Computed values

- NbAgSe3 (space group Cmcm), (100) facet, t_film = 6.9 Å: HISS calculated Eg 1.12 eV
- Ti2BN (space group Cmcm), (001) facet, t_film = 6.0 Å: HSE06 calculated Eg 0.00 eV
- Ag2Pd5 (space group C2/c): HSE06 calculated Eg 0.00 eV
- Ru6WTi5, slab cut parallel to the (001) plane, approximately 13 Å thick, {110} in cubic notation, with aluminum replacing the outermost ruthenium: HSE06 calculated Eg 0.00 eV
- GaP (space group P42/mnm), (001) surface, 7.7 Å film: LDA calculated Eg 1.43 eV; vs measured: bulk GaP (phase not stated): band gap 2.25 eV (298 K, from conductivity slope or optical absorption edge, not stated which)
- RbTlI2 (space group R-3m): mTASK calculated Eg 5.57 eV
- MoSSe (space group Pnnm), nanosheet, 2 layers thick: HISS+SOC calculated Eg 1.97 eV; vs measured: MoSSe (P3m1): optical gap 1.78 eV (film, 1 layer, 0 K, photoluminescence of the neutral exciton)
- Ag4SrGe2 (space group Cmmm): HISS calculated Eg 0.00 eV
- MoWS2Se2 (space group P2/m), nanosheet, 2 layers thick: HSE06+D3 calculated Eg 1.72 eV; vs measured: MoWS2Se2 (alloy, P63/mmc): optical gap 1.74 eV (nanostructure, UV-Vis absorbance)
- MoWTe4 (space group Cmm2), nanosheet, 3 layers thick: r2SCAN+rVV10 calculated Eg 1.15 eV
- Cd4SeSTe2 (space group Pm): MS1 calculated Eg 0.41 eV
- MnMoTa2 (space group P4/mmm), (110) facet, t_film = 11.0 Å: HSE06 calculated Eg 0.00 eV